{"formula": "ZrCrGaC", "sg": "P3m1, no. 156", "xc": "r2SCAN+rVV10", "enthalpy of formation [eV/atom]": -0.4}
{"formula": "LaF₃", "sg": "P6₃/mmc, no. 194", "experimental value": "LaF3 (P-3c1): refractive index 1.639 (single crystal, at 325 nm, 300 K)", "xc": "DFT-LDA", "energy at which optical absorption first reaches 10 per micrometre [eV]": 6.543, "reflectance (589 nm) [%]": 7.676, "n at 589 nm": 1.766, "589 nm extinction coefficient": 0.000, "n at 193 nm": 2.258, "193 nm extinction coefficient": 0.045}
{"formula": "CuSn₂Sb₃", "sg": "Cm, no. 8", "case": "+0.5% (001) biaxial strain", "xc": "r2SCAN meta-GGA", "cell volume per atom [Å³/atom]": 32}
{"formula": "K₃RbZnP₂", "sg": "R3m, no. 160", "xc": "PET-MAD-S 1.6 (machine-learned potential)", "elastic stiffness coefficient c44 [GPa]": 4.32, "VRH Poisson's ratio": 0.314, "aggregate compressional wave velocity V_P [km/s]": 3.590, "speed of sound (shear waves, polycrystal) [km/s]": 1.869, "elastic-constant Debye temperature T_D [K]": 190.0}
{"formula": "SrLaVO₄", "sg": "Cmmm, no. 65", "xc": "OFR2", "remark": "doubtful: it includes the strain energy of another functional's geometry", "enthalpy of formation [eV/atom]": -3.1}
{"formula": "TaNiB", "sg": "Cmcm", "case": "at 4 GPa", "xc": "r2SCAN+rVV10", "cell volume per atom [Å³/atom]": 11}
{"formula": "AgAl2AsSe2", "sg": "I-4m2", "xc": "PET-OMat-S (machine-learned potential)", "cell volume per atom [Å³/atom]": 25}
{"formula": "C12H24MnN6O2S4", "sg": "P21/c", "xc": "MACE-MPA-0+D3(BJ) (machine-learned potential)", "remark": "without LO-TO splitting", "highest Γ-point phonon frequency [cm^-1]": 3391}
{"formula": "Co3Au3Sn2", "sg": "Pm", "case": "+2% uniaxial strain along [010]", "xc": "r2SCAN meta-GGA", "net magnetization [μ_B/atom]": 0.0}
{"formula": "CaC₂", "sg": "I4/mmm, no. 139", "case": "+3% (001) biaxial strain", "experimental value": "unstrained CaC2 (P-1): volume 16.32 Å³/atom (diffraction)", "xc": "optB88-vdW", "cell volume per atom [Å³/atom]": 17}
{"formula": "TiGeO₄", "sg": "I4̄m2, no. 119", "xc": "r2SCAN meta-GGA", "calculated electronic band gap [eV]": 2.8}
{"formula": "MgAl₂O₄", "sg": "R3m, no. 160", "case": "-3.6% [112̄0] uniaxial strain", "experimental value": "unstrained MgAl2O4 (Fd-3m): volume 9.45 Å³/atom (diffraction)", "xc": "rigid-ion Morse (force field)", "cell volume per atom [Å³/atom]": 9}
{"formula": "Sc3Ag2", "sg": "I4/mmm", "xc": "HSE06 hybrid DFT", "enthalpy of formation [eV/atom]": -0.2}
{"formula": "FeNbGe₂", "sg": "Pmmn, no. 59", "case": "↑↑ spin arrangement", "xc": "GGA-PBEsol", "net magnetization [μ_B/atom]": 0.7}
{"formula": "PdPt₄Ni₃", "sg": "I4/mmm, no. 139", "xc": "BEEF-vdW", "cell volume per atom [Å³/atom]": 14}
{"formula": "Fe₂Sb₃", "sg": "R3̄c, no. 167", "xc": "PBEsol+DMFT", "maximum PM-phase persistent d-shell moment [μB]": 0.425, "highest instantaneous on-site magnetic moment of the d electrons [μB]": 1.745, "mass enhancement m*/m": 1.509}